According to DFT-PBEsol, Heusler MnCo₂Ga (space group Fm3̄m, #225) has a θD from the mean sound velocity of 483.4 K. Experiment gives it a Debye temperature of 360 K (L21 full Heusler, single crystal, calorimetric, specific heat).
According to DFT (LDA), Co1 Ga1 Na2 O4 (space group P3̄m1, #164) (at 10 GPa) has a V/N of 9 Å³/atom.
At the LDA (VWN) level, Ge3 Se3 Sn1 Te1 (space group Pm, #6) (remark: doubtful: the gap is so narrow that the bands may be inverted) shows a CBM effective mass of 0.24 m₀.
According to DFT-PBE, half-Heusler ScNiSb (space group F-43m) has a Hill shear modulus of 67.17 GPa, a Young's modulus (Voigt–Reuss–Hill average) of 165.9 GPa, a C11 of 197.1 GPa, a C12 of 57.91 GPa and a C44 of 65.60 GPa.
At the optB88-vdW level, rock-salt MgS (space group Fm3̄m, #225) shows a bulk modulus B of 75 GPa. Measurements on it find a bulk modulus of 78.9 GPa.
At the SevenNet-0 (machine-learned potential) level, Mg6S4SeTe (space group P3m1) shows a C44 of 13.95 GPa, a ν_VRH of 0.342, a polycrystalline longitudinal sound velocity of 5.065 km/s, a polycrystalline transverse sound velocity of 2.483 km/s and a θD from the mean sound velocity of 282.4 K.
At the DFT-PBE level, Ni1 Pt1 Si1 (space group F4̄3m, #216) shows a D(E) averaged from about 0.2 eV below to about 0.2 eV above EF of 0.604 states/eV per atom and an average vF of 6.703 10⁵ m/s.
At the r2SCAN+rVV10 level, Br1 P1 Ti1 (space group P6̄m2, #187) (+0.75% biaxial strain in the (0001) plane) shows a V/N of 23 Å³/atom.
At the DFT-PBEsol level, Al2 Ga1 N3 (space group Cmc2₁, #36) (-1.6% biaxial strain in the (001) plane) shows a total (electronic + ionic) dielectric constant of 9.
At the DFT-PBE level, CuAu-I ordered In₀.₅Ga₀.₅As shows a formation energy from the elements of -0.3 eV atom⁻¹.
According to DFT-PBE, 2H-Au has a V/N of 18 Å³/atom. Experimentally, Au (P63/mmc) has a volume of 17.77 Å³/atom (diffraction).
According to PET-OMAD-S (machine-learned potential), C1 Ta1 W1 (space group P3m1, #156) (on the lattice of HfWC) has a bulk modulus B of 206 GPa.